AlCl3 [C2/m], +2.4% biaxial strain in the (001) plane; PBE+D3; volume: 23.6 Å³ per atom [lab value: unstrained AlCl3 (C2/m): volume 22.09 Å³/atom (diffraction)]
HfSnGeSi3N8 [Pm], at 4.5 GPa; GGA-PBE; volume: 12.5 Å³ per atom